| Formula | Symmetry | System | Theory | Remark | Calculated band gap [eV] | observed |
|---|---|---|---|---|---|---|
| hexagonal boron nitride (BN) | P6₃/mmc | +1% biaxial strain in the (0001) plane | non-SCC DFTB+LJ (tight binding) | - | 3.46 | unstrained BN (h-BN, P63/mmc): band gap 6.1 eV |
| orthorhombic Fe₇Pt₈Ni | Cmmm | - | PBEsol | - | 0.00 | - |
| rhombohedral CuAl₃ | R-3m | +1.5% biaxial strain in the (11-20) plane | LDA | - | 0.00 | - |
| tetragonal GaSc₃N₄ | P4/mmm | - | PBE | - | 0.26 | - |
| HfSe2 | - | sheet | RPBE | - | 0.81 | - |
| monoclinic yttrium orthoscandate (YScO₃) | P2/m | +1% biaxial strain in the (001) plane, other dimensions held | LDA | - | 3.33 | YScO3 (phase not stated): band gap 5.8 eV (film, co-sputtered on Ge) |
| PbSnZr2O6 | P4/mmm | - | HSE06@PBE | - | 3.10 | - |
| cubic Li₂LaGa | Fm-3m | - | r²SCAN | - | 0.00 | - |
| B3AlP4 | P-4m2 | - | WC | - | 0.34 | - |
| rhombohedral TiHfC₂ | R3m | - | PBE | - | 0.35 | - |
| orthorhombic Ga₄AlP₄As | Imm2 | +1.6% biaxial strain in the (001) plane | r²SCAN | - | 1.51 | - |
| orthorhombic thallium monochloride (TlCl) | Cmcm | - | GW (G₀W₀@PBE) | - | 3.50 | TlCl (cubic, Pm-3m): band gap 3.2 eV |
| Ru2Ir | C2/c | - | PBE | - | 0.00 | - |
| In₆Se₅S | - | sheet | HSE06@PBE | - | 2.24 | - |
| gallium monoselenide (GaSe) | - | sheet | PBEsol | - | 1.68 | - |
| orthorhombic TaVW₂S₈ | Pmm2 | - | PBE+D3(BJ) | - | 0.00 | - |
| GeP | - | sheet, +1% biaxial strain in its plane | GLLB-SC | - | 2.56 | - |
| hexagonal TaZrRuN₃ | P-6 | - | vdW-DF-C09 | - | 0.00 | - |
| trigonal H₂CdO₂ | P-3m1 | -1% biaxial strain in the (0001) plane | HSE06@PBE | - | 3.36 | H2CdO2 (P-3m1): band gap 4.45 eV (nanostructure, 40 nm, optical absorption) |
| Ge3Sn3N8 | P-6 | at 10 GPa | HSE06@PBE | - | 2.11 | - |
| orthorhombic sodium metagermanate (Na₂GeO₃) | Cmc2₁ | - | HSE06@PBE | - | 4.83 | - |
| wurtzite GaP | P63mc | +3% biaxial strain in the (11-20) plane | HSE06@PBE | - | 1.81 | GaP (P63mc): band gap 2.19 eV (nanostructure, film, 10 K, photoluminescence excitation) |
| tetragonal TaTiN₂ | P4/mmm | +1.6% biaxial strain in the (001) plane | LDA | - | 0.00 | - |
| hexagonal manganese monotelluride (MnTe) | P6₃/mmc | - | HSE06 | - | 0.00 | MnTe (NiAs type, P63/mmc): band gap 1.3 eV |
| trigonal Ga₃Al₂BN₆ | P3m1 | - | HSE06@PBE | - | 3.98 | - |
| PbGe2C3 | P3m1 | - | HSE06 | doubtful: the pseudopotential, basis or grid may have caused an error | 1.74 | - |
| monoclinic TaW₇ | P2/m | -2.25% uniaxial strain along [001] | revTPSS | - | 0.00 | - |
| In2Ga2Se3Te | Cm | +2% biaxial strain in the (100) plane | HSE06@PBE | doubtful: the step to a band edge, which was taken from another method's bands, may not hold here | 0.00 | - |
| tetragonal CdHgBr₂I₂ | P-4m2 | +3% biaxial strain in the (001) plane | GW (G₀W₀@PBE) | - | 2.29 | - |
| FeAg3 | Pmm2 | - | PBE | - | 0.00 | - |
| zinc-blende boron monophosphide | F-43m | -3% uniaxial strain along [110], other dimensions held | r²SCAN | - | 1.10 | unstrained BP (zinc blende, F-43m): band gap 2.0 eV |
| rock-salt CaS | Fm-3m | -0.75% biaxial strain in the (001) plane | WC | - | 2.23 | unstrained CaS (Fm-3m): band gap 4.41 eV |